According to CHGNet 0.3.0 (machine-learned potential), ZrN (zirconium mononitride) (P6₃/mmc) has a volume of 12.2 Å³/atom. Measurements on ZrN (Fm-3m) find a volume of 11.99 Å³/atom (diffraction).
At the PBE level, wurtzite CdSe (P63mc) (-1.6% biaxial strain in the (11-20) plane) shows a volume of 29.3 Å³/atom. As measured, unstrained CdSe (P63mc) has a volume of 28.05 Å³/atom (diffraction).
At the LDA level, Co2NiSi6 (I4/mmm) (+1% uniaxial strain along [100]) shows a volume of 12.3 Å³/atom.
According to PBEsol, PtTi (P4/mmm) has a volume of 15.3 Å³/atom. As measured, PtTi (Pm-3m) has a volume of 16.26 Å³/atom (diffraction).
According to PET-OMat-S (machine-learned potential), Ni2AgSn (Fm-3m) (+2.4% biaxial strain in the (110) plane) has a volume of 15.1 Å³/atom.
At the PBE level, V₃MoRu₂B (Fd3̄m) shows a volume of 13.4 Å³/atom.
At the PBEsol level, β-Fe₂PO₅ (+2% biaxial strain in the (001) plane) shows a volume of 11.2 Å³/atom. When unstrained Fe2PO5 (I41/amd) is measured, the volume is 11.13 Å³/atom (17 K, diffraction).
At the PBE level, CoNi₄Si₁₀ (R3̄m) shows a volume of 13.3 Å³/atom.
According to SevenNet-0 (machine-learned potential), Hf2TiNbN4 (Cmmm) (-0.5% biaxial strain in the (001) plane) has a volume of 11.1 Å³/atom.
At the PET-OMAD-S (machine-learned potential) level, ordered Mg₀.₅Zn₀.₅O (I4₁/amd) (-0.5% uniaxial strain along [100]) shows a volume of 9.5 Å³/atom.
According to PBE, WAl (P4/mmm) has a volume of 15.5 Å³/atom.
At the LDA level, SnSeTe (P3m1) (-2.25% uniaxial strain along [1-100]) shows a volume of 26.4 Å³/atom.
According to PBEsol, SrLiSn (P6₃/mmc) (+1.5% biaxial strain in the (0001) plane) has a volume of 28.0 Å³/atom.
According to PBE, matlockite-type PbFBr has a volume of 25.4 Å³/atom. Measurements on it find a volume of 22.10 Å³/atom (diffraction).
According to PBE, rock-salt GaAs (Fm-3m) has a volume of 19.8 Å³/atom. Experiment gives GaAs (F-43m) a volume of 22.59 Å³/atom (diffraction).
At the PET-OMat-S (machine-learned potential) level, RbGeI₃ (rubidium germanium iodide) (P2₁/m) shows a volume of 46.1 Å³/atom. Measurements on RbGeI3 (Pm-3m) find a volume of 43.07 Å³/atom (diffraction).